[DFT (r2SCAN)] La2InO2 (space group I4/mmm, tetragonal): density = 5.93 g/cm³, energy above competing phases = 20 meV/atom, cohesive energy = 5.85 eV/atom
[DFT (r2SCAN)] Ti5Ge3 (space group P63/mcm): product of λ and the phonons' mean square energy in r2SCAN = 162 meV², logarithmic mean energy of the phonons that couple in r2SCAN = 21.6 meV
[r²SCAN+U] NaCrP2O7 (100) surface (space group C2, monoclinic): ionization energy = 4.98 eV
[DFT (r2SCAN)] Pt3CuZn4 (space group I4/mmm): density = 13.68 g/cm³, energy above competing phases = 6 meV/atom, cohesive energy = 3.86 eV/atom, states at Fermi level = 0.23 per eV per atom
[DFT (r2SCAN)] Tm6MnSn2S14 (space group P3, trigonal): volume = 21.3 Å³/atom
[the Wannier-Mott model (on r²SCAN's masses and permittivity)] Hg3Ti2O7 (space group Cmc2_1, orthorhombic): binding energy of the exciton by the Wannier-Mott model = 0.101 eV, radius of the exciton by the Wannier-Mott model = 9.7 Å
[DFT (r2SCAN)] AlSiP3 (space group Pnma): volume = 17.8 Å³/atom; vs experiment: volume = 17.61 Å³/atom (diffraction)
[DFT (r2SCAN)] Gd2AsO5 (space group P4/n): formation energy = -2.90 eV/atom
[r²SCAN+rVV10] ordered YSe0.8S0.2 (space group R-3m, rhombohedral): volume = 23.1 Å³/atom
[Boltzmann equation in r²SCAN+U] Sr2CuTeO6 (space group I4/m): share of the lattice thermal conductivity that is tunnelling between modes at 300 K by the Boltzmann equation in r2SCAN+U = 12.68 %, mean width of the phonons, as a share of their frequency, at 300 K by the Boltzmann equation in r2SCAN+U = 4.02 %
[an independent-particle absorption spectrum (r²SCAN, shifted to HSE06's gap)] Al2Se5 (space group C2/m, monoclinic): computed height of the onset of absorption above the band gap = 0.48 eV, birefringence at 589 nm = 1.709, refractive index at 589 nm = 3.49
[DFT (r2SCAN)] La2RhCu (space group P2_1/m, monoclinic): shear modulus = 12 GPa, Young's modulus = 33 GPa